| Crystal | Space group | System | experiment | Theory | Remark | Result |
|---|---|---|---|---|---|---|
| Br2 Cl6 I3 Sb1 | P-1 | at 6 gigapascals | - | rVV10 | - | cell volume per atom 25.5 Å³/atom |
| KAlSe2 | I-42d | - | - | DFT-PBEsol | without LO-TO splitting | highest-frequency Γ mode without LO–TO splitting 375 cm^-1 |
| Au1 Pt5 | P4/mmm | -2.4% (001) biaxial strain | - | DFT-HSE06 | without LO-TO splitting | highest-frequency Γ mode without LO–TO splitting 177 cm^-1 |
| As1 Li1 O1 Sr2 | P4/mmm | - | - | SevenNet-l3i5+D3(BJ) (machine-learned potential) | without LO-TO splitting | highest-frequency Γ mode without LO–TO splitting 443 cm^-1 |
| Cs3HF2 | P-3m1 | - | - | DFT-r2SCAN | - | lattice constant a 4.316 Å; cell length c 10.64 Å; theoretical density 4.237 g cm⁻³; average nearest-neighbor distance ⟨dNN⟩ 3.039 Å; average distance from Cs to its 6 nearest neighbors 3.059 Å |
| Ca1 Cu1 Ga1 Y1 | F-43m | - | - | DFT-HSE06 | - | C44 44.69 GPa; Poisson's ratio (Voigt–Reuss–Hill average) 0.258; polycrystalline longitudinal sound velocity 4.489 km s⁻¹; polycrystalline shear wave velocity 2.562 km s⁻¹; θD from elastic constants 298.7 K |
| A15 Nb3Rh | - | +1% uniaxial strain parallel to [110] | unstrained Nb3Rh (Pm-3n): volume = 16.73 Å³/atom (diffraction) | DFT-HSE06 | - | cell volume per atom 16.9 Å³/atom |
| orthorhombic lanthanum tantalate | - | -2.4% (010) biaxial strain | - | DFT-r2SCAN | - | longest O–neighbour distance in the first coordination sphere 2.073 Å; out-of-plane strain normal to (010) 2.607 % |